Simulation summary

Crystal, Space group, Case, Functional, Remark, Result, expt.
In2Al2NP3, Amm2, -, vdW-DF2, -, V/N 21.7 Å³ per atom, -
Be2CuGaS4, I-42m, -, PBEsol, -, ΔHf -0.84 eV per atom, -
KNa2Au3As2, R-3m, -, PET-OMAD-S (machine-learned potential), -, ΔHf -0.40 eV per atom, -
ScZrRh2, P4/mmm, -, MACE-MPA-0 (machine-learned potential), -, ΔHf -0.90 eV per atom, -
Ni5Pb, R32, -, HSE06, "doubtful: the run may have ended in a false, metastable or unconverged electronic or spin state; without LO-TO splitting", ω_max(Γ) 478 cm⁻¹, -
HF, Cmc21, at 1 GPa, HSE06+D3, -, computed Eg^dir 10.49 eV, -
SnS2 (tin disulfide), R-3m, +1.6% biaxial strain in the (0001) plane, HSE06+D3(BJ), without LO-TO splitting, ω_max(Γ) 365 cm⁻¹, "unstrained SnS2 (P-3m1): highest zone-centre phonon 339 cm⁻¹ (single crystal, room-temperature far-infrared reflectivity)"
HfTa2Mo, P4/mmm, -, PET-MAD-S 1.6 (machine-learned potential), -, incompressibility 141 GPa, -
HfWSe2Te2, P-6m2, -, rVV10, -, lowest Γ-point phonon frequency excluding acoustic modes (imaginary reported as negative) 17.27 cm⁻¹, -
ZrRhPdAu, Pmmm, +1.6% uniaxial strain along [010], PBEsol, -, V/N 16.0 Å³ per atom, -
In3Al3P5Sb, Cm, -, PBEsol, -, V/N 24.1 Å³ per atom, -
Ba2NCl, R-3m, -, LDA, doubtful, ε(0) 41.0, -
Sr2CuGa3, Pmm2, -, HSE06, -, electronic density of states near the Fermi level (within about 0.2 eV) 0.559 states/eV per atom, -
La2NiCuC, P4/mmm, -, HISS, -, computed energy band gap 0.00 eV, -
Zr2CuZn, P4/mmm, on the lattice of Zr2AuZn, PBEsol, -, electronic density of states near the Fermi level (within about 0.2 eV) 1.140 states/eV per atom; average band velocity magnitude at EF 3.197 10⁵ m/s, -
Ru3ZnSi2, P4/mmm, -, vdW-DF-cx, -, electronic density of states near the Fermi level (within about 0.4 eV) 0.568 states/eV per atom, -
YSn2N3, I4/mmm, -, HSE06, -, ΔHf -0.05 eV per atom, -
CsLiPbF6, P312, -, HSE06+BSE, -, lowest direct exciton binding energy 3.264 eV; energy of the lowest optically active exciton 2.945 eV, -
Pt6CdAg3, Pm, -, HSE12s, -, computed energy band gap 0.00 eV, -
YSc4AlN6, P-3m1, -, r²SCAN, -, ΔHf -1.97 eV per atom, -
Ba2AuO4, I4/mmm, -, LDA, -, computed energy band gap 0.00 eV, -
BaLu2O3, P-3m1, -, PBEsol, -, lowest Γ-point phonon frequency excluding acoustic modes (imaginary reported as negative) 78.63 cm⁻¹, -
ZrTa2C2, Immm, -, HSE06, -, ΔHf -0.84 eV per atom, -
Mg2HgZnS4, P3m1, -, PBEsol, -, lowest Γ-point phonon frequency excluding acoustic modes (imaginary reported as negative) 29.23 cm⁻¹, -
ZnSbSe2S, P-1, -, HSE06+D3(BJ), -, computed Eg^dir 1.339 eV; direction-averaged hole mass mh (harmonic mean) 0.738 mₑ; Voigt–Reuss–Hill shear modulus 18.91 GPa; Hill Young's modulus EH 48.76 GPa; ν (Hill average) 0.289, -
Na2LiTlI4, Cmmm, "+1% biaxial strain in the (010) plane, other dimensions held", LDA, -, ε(0) 12.8, -
VNb2Mn3, P4/mmm, -, r²SCAN, -, crystallographic density Dx 8.311 g/cm³; average nearest-neighbour interatomic distance 2.575 Å; lattice parameter along the a axis 2.990 Å; cell length c 8.976 Å; average of the 8 shortest interatomic distances from the V site 2.534 Å, -
MnGaO3, P63/mmc, on the lattice of NiGaO3, HSE06, "doubtful: the run may have ended in a false, metastable or unconverged electronic or spin state; without LO-TO splitting", ω_max(Γ) 1481 cm⁻¹, -
MgPb2I6, C2/m, -, v2-sregTM, -, electron band mass 0.43 mₑ, -
MgHf3N4, Pm-3m, -, BEEF-vdW, -, electronic density of states near the Fermi level (within about 0.2 eV) 0.152 states/eV per atom; Voigt–Reuss–Hill shear modulus 179.2 GPa; Hill Young's modulus EH 431.9 GPa; c11 520.4 GPa; c12 106.3 GPa; c44 162.7 GPa, -
AgYS2, I41/amd, -, PBEsol, -, electron band mass 0.25 mₑ, -
SnC (tin carbide), P42/mnm, +0.5% uniaxial strain along [001], r²SCAN, -, computed Eg^dir 1.211 eV, -